Simulation summary

With G0W0 with spin-orbit coupling, we obtain for CdMg2Te3 (Cc, No. 9) a calculated electronic band gap of 3.0 eV.
With r2SCAN+rVV10, we obtain for Ag2CdSe2SnTe2 (C2, No. 5) a net spin moment of 0.0 μB/atom.
Calculations on YSbSe3 (Pnma) (element: Se) with r2SCAN+D4 yield a surface selenium vacancy formation energy of 1.10 eV.
With PBEsol, we obtain for Pd2Ta3 (I4/mmm, No. 139) a volume per atom of 16 A^3/atom.
Calculations on Ag2S3Te (Cc, No. 9) with r2SCAN+rVV10 yield an ionisation energy of a hydrogen-like donor of 46.0 meV, an orbit radius of a donor electron in the hydrogenic model of 11.1 Å and an ε_static (point-charge screening) of 13.9.
With r2SCAN, we obtain for Au3Pt2 (R-3m, No. 166) a volume per atom of 17 A^3/atom.
Calculations on B_i in Pt8Zr (I4/mmm, No. 139) with r2SCAN yield an interstitial boron binding energy of 0.39 eV, an effective volume of one added boron atom of 9.1 Å^3 and a total magnetic moment of the cell with one extra B atom relative to the pristine cell of 0.00 Bohr magnetons.
Calculations on the (110) surface plane of Er2O7Si2 (C2/m, No. 12) with G0W0 from r2SCAN, with the vacuum from r2SCAN (remark: 4f levels left out) yield a G0W0 electron affinity of the most stable surface of 1.32 eV and an IP (G0W0, most stable surface) of 9.04 eV.
With r2SCAN, we obtain for CuTcZr2 (Fm-3m, No. 225) a G of 48 GPa and a Young's modulus E of 129 GPa.
With r2SCAN, we obtain for InIrO4 (Cmmm, No. 65) a maximum on-site magnetic moment of 0.77 Bohr magnetons, a magnetisation μ0M of 0.00 T and an E(lowest non-FM order) − E(FM) of -35 meV per magnetic atom.
Calculations on the (311) surface plane of In32P31Si (P-43m, No. 215) with r2SCAN+rVV10 yield a surface energy per unit area of 1.0 J/m².
Calculations on the (110) surface of Ti2V2Co (I4/mmm) with RPBE (remark: on (110), next to Ti and V, at a higher saddle than the lowest, with the bond at 1.80 Å) yield a RPBE transition-state energy for N2 dissociation of -1.71 eV.
With HSE06, we obtain for CuPSr (P6_3/mmc, No. 194) a volume per atom of 21 A^3/atom.
With r2SCAN, we obtain for the (116) surface plane of CoGa4Ge2Lu2 (I4/mmm, No. 139) (spin polarisation off) a surface energy per unit area of 1.2 J/m².
Calculations on GaPtTh (P-62m, No. 189) with r2SCAN yield a volume per atom of 21 A^3/atom.
Calculations on orthoferrite FeO3Sm with r2SCAN+U yield a volume per atom of 12 A^3/atom. In experiments on it, the volume is 11.64 Å³/atom (296 K, diffraction).